Calculated properties

1. rhombohedral Al2GaIn2P5(11-20) (R3m), 4.0 Å film: LAK ionization energy 6.06 eV
2. CuPt-ordered AlInP2: PET-OMAD-S (machine-learned potential) elastic constant C44 29.39 GPa
3. orthorhombic NiMnF4 (Cmmm), point defect V_F⁰ (next to 1 Mn and 2 Ni), 24-atom cell: PBEsol net spin moment of the cell 13 μB, largest spin moment on one atom 3.999 μB
4. B31 nickel monosilicide: PBE density of states within about 0.2 eV of the Fermi level 0.288 states/eV per atom
5. trigonal In3P2Sb (P3m1): r²SCANh calculated gap between filled and empty levels 0.199 eV
6. triclinic Hf2SnSiO8 (P-1): HSE06 (remark: doubtful: it includes the strain energy of another functional's geometry) energy of mixing from SnSi3O8 and SnHf3O8 in the C2/m structure 69.48 meV/atom
7. 2H-plumbous iodide (P-3m1), nanosheet, 2 layers: PBE+D3(BJ) hole mass (harmonic mean over directions) 1.877 m_e
8. trigonal MoSSe (P3m1), nanosheet, 1 layer: rVV10 (remark: doubtful) ionization energy 5.39 eV
9. 6H-zinc monoselenide, point defect In_Zn (site 1 of 3), 1 in 18: PBEsol (remark: doubtful) substitution energy 1.42 eV
10. WTa, (100)-oriented film, about 8 Å thick, with Mo for the outermost Ta: PBE work function 4.01 eV
11. geikielite (magnesium titanium trioxide) (R-3), (0001)-oriented surface, 4.7 Å film: rigid-ion Morse (force field) surface energy 2.42 J/m2
12. monoclinic CrMoW2N4 (Cm): RPBE density of states within about 0.4 eV of the Fermi level 0.551 states/eV per atom, spin polarisation near the Fermi level 18.73 %, largest spin moment on one atom 1.600 μB
13. chalcopyrite copper indium selenide (I-42d): LDA volume 24.1 Å³/atom; vs lab value: volume 24.26 Å³/atom (diffraction)
14. monoclinic GeSi2N4 (P2_1/m): HSE06 calculated widest gap near the Fermi level 4.929 eV, calculated gap between filled and empty levels 4.929 eV
15. monoclinic Ti4ZrN5 (C2/m): PBEsol density of states within about 0.4 eV of the Fermi level 0.405 states/eV per atom
16. hexagonal AgCo(11-20) (P-6m2), 6.7 Å film: PBEsol (remark: doubtful) spin polarisation near the Fermi level -76.64 %